formula; symmetry; system; experiment; functional; result
HfSeTe; Cm; sheet, 2 layers; -; HSE06+D3(BJ); computed minimum direct band gap 0.441 eV
CuAl2AsSe2; I-4m2; (100) surface, 7.9 Å film; -; DFT-HSE06; computed minimum direct band gap 1.015 eV
CsLiMgS2(100) surface; I-4m2; 8.3 Å film; -; HSEsol; computed minimum direct band gap 3.953 eV
CaBiBS4; C2/m; sheet, 2 layers; -; HISS+SOC; computed minimum direct band gap 3.254 eV
PbBiO2Cl; Cmcm; (110) surface, 10.2 Å film; PbBiO2Cl (Cmcm): optical gap = 2.45 eV (at an unstated temperature, by diffuse reflectance, on a powder); HSEsol; computed minimum direct band gap 3.256 eV
KIrS2(11-20) surface; P-3m1; 7.3 Å film; -; DFT-HSE06; computed minimum direct band gap 1.504 eV
YBiO2I2; P4mm; -; -; HSEsol; "computed minimum direct band gap 3.075 eV; directional harmonic mean hole mass ⟨1/mh*⟩⁻¹ 0.608 m_0"
Cd2OS; I-42d; (110) surface, 3.9 Å film; -; vdW-DF3-opt1; computed minimum direct band gap 1.754 eV
Al2SiSe(110) surface; I-42d; 4.0 Å film; -; HSE03; computed minimum direct band gap 1.899 eV
ThOI2; R3m; -; -; HSE12; computed minimum direct band gap 2.734 eV
KAgSe(100) surface; P4/nmm; 4.4 Å film; -; PBEsol+D3(BJ); computed minimum direct band gap 0.832 eV
Sr2Ca2SbBiO; I4mm; (100) surface, 4.8 Å film; -; HISS+SOC; computed minimum direct band gap 0.772 eV
Ba3NF3; P21/m; (010) surface, 4.0 Å film; -; HISS; computed minimum direct band gap 1.899 eV
silicon phosphide (SiP); R-3m; -; SiP (Cmc21): band gap = 1.71 eV; rVV10; computed minimum direct band gap 1.842 eV
KAuI4; P21/c; (001) surface, 6.8 Å film; -; DFT-r2SCAN; computed minimum direct band gap 0.947 eV
Fr2SnI4; -; (100) film, about 9 Å thick (on the ordered crystal's own axes); -; TASK; computed minimum direct band gap 1.797 eV
Ba4PBiO; I4mm; -; -; HISS+SOC; "computed minimum direct band gap 0.862 eV; directional harmonic mean hole mass ⟨1/mh*⟩⁻¹ 0.268 m_0"
Mg3MoN3(001) surface; Cmcm; 4.4 Å film; -; DFT-HSE06; computed minimum direct band gap 0.693 eV
KCdBiCl6(11-20) surface; P312; 13.8 Å film; -; HSE12s; computed minimum direct band gap 4.615 eV
RaZnPF(100) surface; P4/nmm; 8.3 Å film; -; DFT-HSE06; computed minimum direct band gap 1.889 eV
In5GaAs2Sb4(100) surface; C2; 13.4 Å film; -; HISS; computed minimum direct band gap 0.939 eV
MgTiN2(11-20) surface; R-3m; 7.5 Å film; -; DFT-HSE06; computed minimum direct band gap 1.613 eV
LaAuO; P4/nmm; (101) surface, 10.6 Å film; -; HSE12s; computed minimum direct band gap 0.908 eV
AgCuS; Pnma; -; AgCuS (room-temperature orthorhombic (beta), Cmc21): band gap = 0.9 eV (optical diffuse reflectance); sX-LDA; computed minimum direct band gap 1.106 eV
Na4InBr5(100) surface; I4/m; 4.8 Å film; -; DFT-HSE06; computed minimum direct band gap 2.791 eV
CsAuSe3(010) surface; C2/c; 13.1 Å film; -; HISS; computed minimum direct band gap 2.680 eV
BaAs2P; C2/m; -; -; HSEsol; computed minimum direct band gap 1.417 eV
Ga3N2P(10-10) surface; P31m; 10.2 Å film; -; GAM; computed minimum direct band gap 1.451 eV
Cu2ZrSSeTe; C2/m; -; -; HSEsol; computed minimum direct band gap 1.118 eV
BaHOBr(010) surface; Pnma; 8.6 Å film; -; DFT-HSE06; computed minimum direct band gap 5.404 eV
RbAgF2(10-10) surface; R-3m; 5.9 Å film; -; DFT (LDA); computed minimum direct band gap 1.860 eV
KAuCl2(11-20) surface; P6_3/mmc; 12.4 Å film; -; MS1; computed minimum direct band gap 3.862 eV